First-principles data

| Formula | Symmetry | Method | Remark | Result | expt. |
|---|---|---|---|---|---|
| Fe6BeAs | Fm-3m | r²SCAN | - | largest local moment 2.73 μ_B; magnetization 1.92 T; absolute spin polarisation at the Fermi level 18 %; min(E_non-FM) − E_FM 148 meV per magnetic atom | - |
| monoclinic K4V7SbO20 | No. 7 | r2SCAN+U | the magnetic order is undecided | largest local moment 1.46 μ_B; magnetization 0.10 T | - |
| CeCo2Ni | R-3m | r²SCAN | - | largest local moment 1.61 μ_B; magnetization 0.00 T; absolute spin polarisation at the Fermi level 0.0 % | - |
| monoclinic ZnMnGe2O6 | No. 15 | r2SCAN+U+rVV10 | - | largest local moment 4.22 μ_B; magnetization 0.00 T; min(E_non-FM) − E_FM -14 meV per magnetic atom | - |
| tetragonal Ta2VSn | No. 131 | r²SCAN | - | largest local moment 1.46 μ_B; magnetization 0.00 T; absolute spin polarisation at the Fermi level 0.0 %; min(E_non-FM) − E_FM -66 meV per magnetic atom | - |
| orthorhombic Rb3CrO(CO3)2 | No. 65 | PBE+U | - | largest local moment 2.27 μ_B; magnetization 0.00 T; min(E_non-FM) − E_FM -122 meV per magnetic atom | - |
| tetragonal ZnNi2O4 | No. 141 | PBE | - | largest local moment 0.78 μ_B; magnetization 0.33 T; absolute spin polarisation at the Fermi level 100 %; min(E_non-FM) − E_FM 4 meV per magnetic atom | - |
| rhombohedral FeCo2Ir2 | No. 166 | r²SCAN | - | largest local moment 2.99 μ_B; magnetization 0.16 T; absolute spin polarisation at the Fermi level 20 %; min(E_non-FM) − E_FM -31.9 meV per magnetic atom | - |
| hexagonal Zr3Ti2Ir3 | No. 193 | r²SCAN | the magnetic order is undecided | largest local moment 0.24 μ_B; magnetization 0.00 T; absolute spin polarisation at the Fermi level 0.0 %; min(E_non-FM) − E_FM -3 meV per magnetic atom | - |
| monoclinic Cu2NiO4 | No. 10 | r²SCAN | - | largest local moment 0.73 μ_B; magnetization 0.00 T; absolute spin polarisation at the Fermi level 74 % | - |
| trigonal U5CN3 | No. 156 | r²SCAN | - | largest local moment 1.59 μ_B; magnetization 0.16 T; absolute spin polarisation at the Fermi level 21 %; min(E_non-FM) − E_FM -10 meV per magnetic atom | - |
| monoclinic CuMnF4 | No. 13 | r2SCAN+U | - | largest local moment 4.19 μ_B; magnetization 0.64 T | - |
| NaFeO2 | Ima2 | BEEF-vdW | - | largest local moment 3.33 μ_B; magnetization 0.00 T; min(E_non-FM) − E_FM -529 meV per magnetic atom | NaFeO2 (R-3m): saturation moment per atom = 1.25 μB (in a saturating field, pulsed-field magnetization to 25 T); NaFeO2 (β, Pna21): ordered moment = 4.2 μB (for Fe, 290 K) |
| rhombohedral Mg3SbO6 | No. 146 | PBE | - | largest local moment 0.20 μ_B; magnetization 0.10 T; absolute spin polarisation at the Fermi level 100 %; min(E_non-FM) − E_FM 8 meV per magnetic atom | - |
| tetragonal NaV2F6 | No. 136 | r2SCAN+U | - | largest local moment 2.11 μ_B; magnetization 0.52 T; min(E_non-FM) − E_FM 8 meV per magnetic atom | - |
| tetragonal CaNi2O4 | No. 88 | r2SCAN+U | - | largest local moment 0.99 μ_B; magnetization 0.00 T; min(E_non-FM) − E_FM -0.6 meV per magnetic atom | - |